First-principles data

Hf3ZrSe4Te4, sheet | r2SCAN (remark: doubtful: the gap is so narrow that the bands may be crossed or inverted) | calculated smallest direct gap 0.062 eV
monoclinic ordered In0.5Sc0.5N (Cm) | GW (G₀W₀@PBEsol) | calculated smallest direct gap 2.268 eV
monoclinic AlBIn2N4 (Cm) | r2SCAN | calculated smallest direct gap 1.028 eV
stishovite (SiO2) (P42/mnm), at 8 GPa | HSE06@PBE | calculated smallest direct gap 7.892 eV [experiment: SiO2 (P42/mnm) at ambient pressure: optical gap 8.75 eV (single crystal, 290 K, optical absorption threshold)]
tetragonal ordered GaP0.5As0.5 (P-4m2), +1% biaxial strain in the (100) plane, other dimensions held | PBE | calculated smallest direct gap 0.549 eV [experiment: GaP0.5As0.5 (alloy, F-43m): smallest direct gap 2.04 eV (polycrystal, 1e+17 carriers per cm³, 300 K, electroreflectance)]
Ba2ZnN2 (I4/mmm) | PBEsol | calculated smallest direct gap 0.448 eV
α-NaAlO2 (R-3m), +1% uniaxial strain along [1-100] | GW (G₀W₀@PBE) | calculated smallest direct gap 7.266 eV
monoclinic ordered Sn0.125Ge0.875Se (Cm), +1.6% biaxial strain in the (001) plane | optB86b-vdW | calculated smallest direct gap 1.100 eV
orthorhombic ordered Hf0.25Ti0.75O2 (Immm), +2.25% biaxial strain in the (001) plane, other dimensions held | GFN1-xTB (tight binding) | calculated smallest direct gap 1.480 eV
perovskite BaS3Zr | HSE06@PBE | calculated smallest direct gap 1.718 eV [experiment: band gap 1.78 eV (powder, diffuse reflectance)]
rhombohedral CO6SiSr2 (R32) | HSE06@PBE | calculated smallest direct gap 5.235 eV
tetragonal Hf2O6SnSr (P4/mmm), at 2 GPa | HSE06@PBE | calculated smallest direct gap 4.173 eV
orthorhombic As2B3InN2 (Pmm2) | LDA (remark: doubtful: the gap is so narrow that the bands may be crossed or inverted) | calculated smallest direct gap 0.037 eV
monoclinic LuO7ScSi2 (C2), +1.8% shear strain between [010] and [001] | r2SCAN | calculated smallest direct gap 5.376 eV
B-Nb2O5 (C2/c), -1% uniaxial strain along [010] | PBE | calculated smallest direct gap 2.699 eV [experiment: unstrained Nb2O5 (orthorhombic T-phase, Pbam): band gap 3.42 eV (powder, UV-vis spectroscopy)]
tetragonal O2Zr, +0.8% uniaxial strain along [100] | LDA | calculated smallest direct gap 4.040 eV [experiment: O2Zr (tetragonal, P42/nmc): smallest direct gap 5.87 eV (film, nanostructure, 5 nm layers in Al2O3 nanolaminate, Al2O3 absorption subtracted, optical transmission and reflection)]
tetragonal OSZr (P-4m2) | HSE06@PBE | calculated smallest direct gap 3.041 eV
trigonal MoSeTe (P-3m1) | HSE06 | calculated smallest direct gap 1.659 eV
orthorhombic ZnSiN2 (Pna21), -1% uniaxial strain along [001] | GLLB-SC | calculated smallest direct gap 5.505 eV
tetragonal Al2LaO6Y (P4/mmm), at 5 GPa | HSE06@PBE | calculated smallest direct gap 5.337 eV
Li3SrScTe4 (P-43m) | PBE0 | calculated smallest direct gap 3.663 eV
rhombohedral La3O6Y (R-3) | SCAN | calculated smallest direct gap 4.261 eV
LiBeP (P4/nmm), +0.5% biaxial strain in the (001) plane | GW (G₀W₀@LDA) | calculated smallest direct gap 2.462 eV
cubic PbZrO3 (Pm-3m) | HSE06 | calculated smallest direct gap 3.486 eV